First-principles data

According to PBEsol, the (11-20) surface of FePt (R-3m) (8.1 Å film) has a mean nearest-neighbor separation of 2.558 Å, an extent of the slab's atomic coordinates along the surface normal of 6.604 Å and a shortest interatomic distance d_min of 2.467 Å.
According to PBEsol, S substituting for N in W3GaN (Pm-3m) (25% S) has an electronic DOS in a window of about ±0.4 eV centered on the Fermi energy of 0.425 states/eV per atom.
At the r2SCAN level, a neutral vacancy on the Zn sublattice in ordered Mg₀.₅Cd₀.₂₅Zn₀.₂₅O (Cm, No. 8) (32-atom simulation cell) shows an average outward movement of the atoms coordinating the defect site of 0.273 Å and a maximum change in position of a host atom of 0.496 Å.
According to r2SCAN, a neutral P-on-Os antisite in marcasite-type OsP2 (Pnnm) (24-atom cell) has a computed HOMO-LUMO gap of 0.000 eV.
According to PBEsol, a N-on-O substitution in anti-CdCl2-type caesium oxide (R-3m, No. 166) (25% N doping) (remark: doubtful) has a largest on-site spin moment of 0.666 Bohr magnetons.
According to vdW-DF-cx, the wurtzite indium(III) phosphide (11-20) surface (8.4 Å thick film) has a computed band gap of 1.6 eV. As measured, InP (P63mc) has a band gap of 1.42 eV (nanostructure, 300 K, photoluminescence).
According to PBE, nickel has a net magnetic moment μ of 0.6 μB per atom. As measured, it has a saturation moment per atom of 0.6 μB (fcc).
According to PBEsol, the ferroelectric LN (11-20) surface (7.7 Å thick film) has a mean nearest-neighbor separation of 1.877 Å, an extent of the slab's atomic coordinates along the surface normal of 7.943 Å and a shortest interatomic distance d_min of 1.758 Å.
At the PBE level, the PdPtGeSi (100) surface (Pmn2₁, No. 31) (5.4 Å thick film) shows an E_vac − E_F of 4.6 eV.
According to RPBE+D3, a two-dimensional (2D) nanosheet of SnSSe (C2/m, No. 12) (3-layer stack) has an ionisation energy of 6.1 eV.
According to PBEsol, B₂AsSb (P3m1, No. 156) has a computed band gap of 0.5 eV.
At the PBE level, a two-dimensional (2D) nanosheet of Mo₃SeS₅ shows a computed band gap of 1.6 eV.
At the PBEsol level, a (110) film of TiO2 (about 10 Å thick, with Se for the outermost O) (remark: doubtful) shows an electronic DOS in a window of about ±0.2 eV centered on the Fermi energy of 0.277 states/eV per atom.
At the r2SCAN+D3(BJ)-ATM level, a two-dimensional (2D) nanosheet of antimony triselenide (Pnma, No. 62) (4-layer stack) shows an ionisation energy of 5.1 eV. Experimentally, Sb2Se3 (orthorhombic, Pbnm setting, Pnma) has an ionisation energy of 5.13 eV ((100) face, XPS valence band edge and secondary electron cut-off).
At the PBEsol level, a neutral Hg antisite on the Cd site in ordered Cd₀.₅Hg₀.₅S₀.₅Se₀.₅ (R3m, No. 160) (vs. pure elements, 28 atoms/cell) shows an E_f of 0.8 eV.
According to PW91, a S-on-N substitution (next to 3 Hf and 3 Ti) in ordered Hf₀.₂Zr₀.₄Ti₀.₄N (R3m, No. 160) (6.67% S doping) has an electronic DOS in a window of about ±0.4 eV centered on the Fermi energy of 0.368 states/eV per atom.
According to LDA, ordered SnS₁.₂₅Se₀.₇₅ (Pm, No. 6) (remark: doubtful) has a m_e* of 0.31 m0.
At the r2SCAN+rVV10 level, a Bi-on-Si substitution in ordered Si₀.₂₅Ge₀.₇₅ (P-4m2, No. 115) (sublattice concentration 1/8) (remark: doubtful: it includes the strain energy of another functional's geometry) shows a substitutional energy of 1.5 eV.
According to r2SCAN, a sheet of Mo2Se3Te (remark: doubtful) has an ionisation energy of 5.2 eV.
According to PBEsol, ordered Zn₀.₂₅Cd₀.₇₅ (Immm, No. 71) (remark: doubtful: the cell and its end members may not have kept one structure) has an alloy formation energy referenced to the P63/mmc phases of zinc and cadmium of 48.39 meV/atom.
At the PBE level, the ordered Ga₀.₅Al₀.₅As₀.₅Sb₀.₅ (11-20) surface (P3m1, No. 156) (6.2 Å thick film) shows a computed band gap of 0.4 eV.
According to PBEsol, Ga substituting for Si (site 3 of 9) in GeSi9C2 (Pm) (1 in 18) has a lattice parameter a of 6.337 Å, a lattice parameter b of 3.511 Å, a unit-cell parameter c of 8.844 Å and a volume change per atom of 0.679 %.
At the PBE level, NiAl2 (P21/m) shows a volume per atom of 14 Å^3/atom.
According to PBE+D4, a neutral As antisite on the In site (next to 2 As and 2 Sb) in ordered In₀.₅Al₀.₂₅Ga₀.₂₅As₀.₇₅Sb₀.₂₅ (Pm, No. 6) (vs. pure elements, 32 atoms/cell) (remark: doubtful: it includes the strain energy of another functional's geometry) has an E_f of 1.1 eV.
According to PET-MAD-S 1.6 (machine-learned potential), a neutral As antisite on the B site (site 9 of 9) in B₁₂P₆As₃BiSb₂ (Pm, No. 6) (vs. pure elements, 24 atoms/cell) (remark: doubtful: the cell, or its vacuum, may be too small for this result) has an E_f of 2.7 eV.
According to PBEsol, a Ga-on-Al substitution (site 1 of 2) in Al₄Li₉ (P-1, No. 2) (sublattice concentration 1/8) has a lattice parameter a of 4.426 Å, a lattice parameter b of 5.320 Å, a unit-cell parameter c of 9.512 Å, an average distance from the dopant site to its 14 nearest neighbors of 2.904 Å and a volume change per atom of -0.966 %.
According to PBEsol, Ga₂InScO₆ (P-3m1, No. 164) has an elastic stiffness c13 of 142.1 GPa, an elastic stiffness c33 of 278.3 GPa and an elastic stiffness c44 of 99.07 GPa.
At the PBE level, the (11-20) surface of TiNbC (P3m1) (6.2 Å film) shows an electronic DOS in a window of about ±0.2 eV centered on the Fermi energy of 0.878 states/eV per atom.
According to SCAN, a Se-on-Br substitution in Sn₂RbAsBr₂ (P-6m2, No. 187) (sublattice concentration 1/8) (remark: doubtful: the moment doesn't fit the electron count, so bands are partly filled on this k-mesh) has a total magnetization of the cell of 0.584 Bohr magnetons and a largest on-site spin moment of 0.058 Bohr magnetons.
According to PBE, the ordered Hf₀.₅Zr₀.₅N (100) surface (Pmmn, No. 59) (4.7 Å thick film) has an electronic DOS in a window of about ±0.2 eV centered on the Fermi energy of 0.600 states/eV per atom.
According to PBEsol, Si4C2SnGe (I-4) has a G_Hill of 80.41 GPa, a Young's modulus (Voigt–Reuss–Hill average) of 197.8 GPa, a highest phonon frequency at q = 0 for the cell used in the calculation of 685.4 cm-1, a ΔH_mix relative to Si₂CGe (I-42d) and Si₂CSn (I-42d) of 23.91 meV/atom, a ν_VRH of 0.230 and a speed of sound (longitudinal, polycrystalline) of 7.287 km s⁻¹.
At the PW91 level, the CsCl-type iron monoaluminide (110) surface (8.0 Å thick film) shows a net magnetic moment μ of 0.7 μB per atom.